Calculated properties

crystal, symmetry, case, theory, remark, result, experimental value
HfRu2Ge, Fm-3m, "(110) surface, 8.8 Å film", SevenNet-0 (machine-learned potential), -, γ_surf 1.48 J/m2, -
Sr2CoAuN, "P4/mmm, no. 123", "Fe at the Au position (Fe_Au), substituted fraction x = 1/6", HSE06, -, degree of spin polarisation around EF -1.10 %; net spin magnetization integrated over the cell 3.106 Bohr magnetons; largest local magnetic moment (spin contribution) 3.148 Bohr magnetons, -
Mo3ReS7Te, "Pm, no. 6", "neutral S vacancy (V_S) (site 6 of 7), 24 atoms per supercell", r2SCAN, -, N(E) within ~0.4 eV of EF 0.337 states/eV per atom; degree of spin polarisation around EF 9.02 %; net spin magnetization integrated over the cell 0.905 Bohr magnetons; largest local magnetic moment (spin contribution) 0.303 Bohr magnetons, -
DyVO4, I41/a, -, PBEsol, -, a 5.010 angstrom; lattice parameter c 11.13 angstrom; theoretical density 6.595 g/cm^3; mean nearest-neighbour distance 1.826 angstrom; shortest interatomic distance 1.724 angstrom, "a = 5.041, c = 11.269 Å (powder, X-ray diffraction)"
wurtzite cadmium oxide, -, -, HISS, -, calculated VBM–CBM gap 1.87 eV, CdO (phase not stated): optical gap = 2.1 eV (table mostly from optical gaps)
ScPdNiGa, "F-43m, no. 216", -, r2SCAN, -, N(E) within ~0.4 eV of EF 0.565 states/eV per atom, -
IrNiSi, "F-43m, no. 216", -, r2SCAN, -, N(E) within ~0.4 eV of EF 0.388 states/eV per atom, -
ScV2B6, "P6/mmm, no. 191", -, SevenNet-l3i5 (machine-learned potential), -, lowest optical phonon frequency at Γ (imaginary shown as negative) 214.6 1/cm, -
FeCoSi, "P-62m, no. 189", "neutral antisite Fe on the Co sublattice (Fe_Co), relative to the pure elements, supercell of 27 atoms", MS-PBEl, doubtful: it includes the strain energy of another functional's geometry, formation enthalpy 0.20 eV, -
Ni2CuAuTe8, "C2/m, no. 12", -, MACE-MPA-0 (machine-learned potential), -, polycrystalline transverse sound velocity 1.613 km/s; θD from elastic constants 180.2 K, -
Li4HfTi3Rh4Pb4, P-43m, -, EV93, -, optical anisotropy Δn (ne − no) 0.000, -
LaPd2GaGe(100) slab, "P4/nmm, no. 129", 6.5-Å-thick slab, rev-vdW-DF2, doubtful: it includes the strain energy of another functional's geometry, γ_surf 1.33 J/m2, -
Hf3Co2Ni4Si6, "C2/m, no. 12", "neutral Si vacancy (V_Si) (site 1 of 3), 45 atoms per supercell", r2SCAN, -, mean radial shift ⟨Δr⟩ of the defect's first neighbours (negative if inward) -0.149 angstrom; maximum host-atom displacement 0.300 angstrom, -
Hf2MoPd(110) slab, "P4/mmm, no. 123", 9.3-Å-thick slab, vdW-DF-cx, doubtful: it includes the strain energy of another functional's geometry, γ_surf 2.50 J/m2, -
Pt3Cu8, "C2/m, no. 12", "Al at the Pt position (Al_Pt) (next to 11 Cu and 1 Pt), substituted fraction x = 1/9", r2SCAN+rVV10, doubtful: it includes the strain energy of another functional's geometry, ΔE_sub -0.57 eV, -
BaOsF6, "R-3m, no. 166", -, HSE12, doubtful, calculated maximum gap around the Fermi energy 2.860 eV, -
Cd3ZnSn2O8, "Imm2, no. 44", "neutral antisite Zn on the Cd sublattice (Zn_Cd) (4-fold site), 28 atoms per supercell", DD-r2SCANH, -, calculated maximum gap around the Fermi energy 2.912 eV; calculated E_gap (HOMO-LUMO) 2.912 eV, -
MoNiCu(11-20) slab, "P-6m2, no. 187", 10.2-Å-thick slab, PBEsol, -, calculated VBM–CBM gap 0.00 eV, -
FeCoPd4, P4/mmm, "(101) surface, 10.5 Å film", r2SCAN, -, net magnetization 1.12 μ_B/atom, -
BaPd2P4(100) slab, "I4/mmm, no. 139", 10.2-Å-thick slab, PBEsol, -, γ_surf 0.68 J/m2, -
Al2PAs, Pmn21, "(100) surface, 5.9 Å film", HSE06, -, calculated VBM–CBM gap 1.89 eV, -
wurtzite CdS, P63mc, "Zr substituting for Cd, 1 in 18", LDA, "doubtful: the moment doesn't fit the electron count, so bands are partly filled on this k-mesh", net spin magnetization integrated over the cell 1.745 Bohr magnetons; largest local magnetic moment (spin contribution) 0.975 Bohr magnetons, -
Mn3Al4, "I4/mmm, no. 139", -, MS-PBEl, -, N(E) within ~0.4 eV of EF 0.575 states/eV per atom; degree of spin polarisation around EF -33.82 %; largest local magnetic moment (spin contribution) 1.040 Bohr magnetons, -
akimotoite (magnesium metasilicate), -, "Fe at the Si position (Fe_Si), substituted fraction x = 1/14", r2SCAN, doubtful, net spin magnetization integrated over the cell 4 Bohr magnetons; largest local magnetic moment (spin contribution) 3.356 Bohr magnetons, -